Calculated properties

Formula  Symmetry  System  Functional  Remark  Result  experiment
tetragonal Sc2Zr2Cu  No. 139  -  DFT (PBEsol)  -  elastic constant C33 111.0 GPa; elastic constant C44 48.52 GPa; orientationally averaged unscreened plasma frequency 3.757 eV; Drude plasma frequency for light polarized in the basal plane 4.053 eV; intraband plasma frequency ωp (E ∥ c) 3.081 eV; product of resistivity and electron mean free path, averaged over directions 10.58 10⁻¹⁶ Ω m²  -
Hf2SiGe  Amm2  on the lattice of Ti2SiGe  DFT (PBEsol)  -  density of states within about 0.2 eV of the Fermi energy 0.210 states/eV per atom; orientationally averaged unscreened plasma frequency 3.842 eV; product of resistivity and electron mean free path, averaged over directions 23.90 10⁻¹⁶ Ω m²  -
PtS2Cl6  P-1  at 8 GPa  r²SCAN+D3(BJ)  -  cell volume per atom 20 Å³/atom  -
monoclinic indium pyrosilicate (In2Si2O7)  No. 12  -  r²SCANh  doubtful: the step to a band edge, which was taken from another method's bands, may not hold here  calculated band gap 4.5 eV  -
AgGaGeSe4  I-4  on the lattice of AgGaSiSe4  HISS  -  calculated min. direct gap 2.693 eV  unstrained Ag0.5Ga0.5Ge0.5Se2 (alloy, I-42d): band gap 1.86 eV
Ta6NiPt  Pm-3  -  MACE-MPA-0 (machine-learned potential)  -  formation energy per atom -0.3 eV atom⁻¹  -
monoclinic Sr2PtTeO6  No. 12  -  TASK  -  calculated band gap 2.1 eV  -
orthorhombic Pd5PtAg2  No. 71  -  EAM (force field)  -  isotropic aggregate VS 1.938 km/s; Debye temperature (elastic) 263.4 K  -
tetragonal SbTeO  No. 139  -  DFT (r2SCAN)  without LO-TO splitting  maximum zone-center phonon frequency (no LO-TO splitting) 338 1/cm  -
hexagonal close-packed iridium  -  -  OFR2  -  cell volume per atom 14 Å³/atom  Ir (Fm-3m): volume 14.15 Å³/atom (diffraction)
Mo3Ir  Pm-3n  -  PET-OMat-S (machine-learned potential)  -  lowest zone-center optical phonon frequency (negative if imaginary) 93.19 1/cm  -
Bi2Te3-type In2Te3  R-3m  +4.5% uniaxial strain along [11-20], other dimensions held  DFT-LDA  doubtful: the result may owe much to the strain of another method's geometry  density of states within about 0.2 eV of the Fermi energy 0.338 states/eV per atom  -
TiAl5  Amm2  -  DFT (r2SCAN)  -  cell volume per atom 16 Å³/atom  -
rhombohedral NiAuAg2  No. 160  -  AM05  doubtful  magnetic moment per atom 0.1 Bohr magnetons per atom  -
Heusler NbRu2Al  -  +1.5% biaxial strain in the (001) plane  DFT (r2SCAN)  -  density 8.995 g cm⁻³; average nearest-neighbor distance 2.683 Å; minimum first-shell distance around Ru 2.683 Å; longest center-to-vertex distance in the Ru coordination polyhedron 2.683 Å; strain perpendicular to the (001) plane -0.972 %  -
orthorhombic C4N6  No. 64  -  vdW-DF3-opt1  -  lowest zone-center optical phonon frequency (negative if imaginary) 54.93 1/cm  -
α-quartz germanium oxide  -  +2.25% shear strain between [1-100] and [11-20]  hybrid DFT (HSE06)  -  calculated band gap 5.5 eV  unstrained GeO2 (hexagonal, quartz type, P3121): band gap 6.6 eV
orthorhombic germanium (Ge)  No. 63  -  evGW0@r²SCAN  -  calculated min. direct gap 0.801 eV  -
cubic GaAg3  No. 221  -  DFT (r2SCAN)  -  cell volume per atom 17 Å³/atom  -
orthorhombic Zr2Pd4HgAu  No. 65  -  PET-OMAD-S (machine-learned potential)  -  isotropic aggregate VS 2.268 km/s; Debye temperature (elastic) 296.3 K  -
triclinic As4SO3  No. 1  -  r²SCAN+D3(BJ)  -  effective mass of electrons 0.55 m_e  -
Cd4MgZnSe5Te  Cm  -  hybrid DFT (HSE06)  -  unit-cell edge length a 16.02 Å; unit-cell edge length b 4.317 Å; lattice parameter c 10.31 Å; density 5.136 g cm⁻³; average nearest-neighbor distance 2.591 Å; conventional unit-cell parameter β 105.6 degrees  -
Co2Ga2Ge  P-3m1  -  SevenNet-0 (machine-learned potential)  -  polycrystalline shear modulus in the Voigt-Reuss-Hill approximation 36.67 GPa; polycrystalline Young's modulus (Hill) 100.9 GPa; elastic constant C11 181.7 GPa; elastic constant C12 117.0 GPa; elastic constant C13 101.8 GPa; elastic constant C33 221.5 GPa  -
BaMn2Sn2  I4/mmm  -  hybrid DFT (HSE06)  -  formation energy per atom -0.5 eV atom⁻¹  -
cubic trichromium silicide (Cr3Si)  No. 223  -2.4% biaxial strain in the (110) plane  hybrid DFT (HSE06)  -  calculated band gap 0.0 eV  unstrained Cr3Si (A15, Pm-3n): band gap 0 eV (metallic, no gap)
orthorhombic RuWCN  No. 31  -  hybrid DFT (HSE06)  -  density of states within about 0.2 eV of the Fermi energy 0.315 states/eV per atom  -
monoclinic BaSrGe4As4  No. 10  -  r²SCAN+rVV10  -  lowest zone-center optical phonon frequency (negative if imaginary) 60.44 1/cm  -
hexagonal LaNiAl  No. 189  -  DFT (PBEsol)  -  cell volume per atom 19 Å³/atom  -
tetragonal BaFe2SbAs  No. 107  on the lattice of BaMn2SbAs  hybrid DFT (HSE06)  doubtful: it relaxed to a cell whose proportions differ from the given one's by over 8%  calculated band gap 0.0 eV  -
trigonal In2Bi2S5  No. 164  -  rVV10  -  elastic constant C33 51.14 GPa; elastic constant C44 19.70 GPa; Poisson's ratio (Voigt–Reuss–Hill average) 0.298  -
orthorhombic Sc2InAlN4  No. 65  -2% biaxial strain in the (100) plane  PBEsol on HSE06 bands with spin–orbit coupling  doubtful  average electron mobility in the strained plane at 300 K 252.0 cm2/V·s  -
cubic MgZnIn  No. 216  -  optB88-vdW  -  density of states within about 0.4 eV of the Fermi energy 0.354 states/eV per atom  -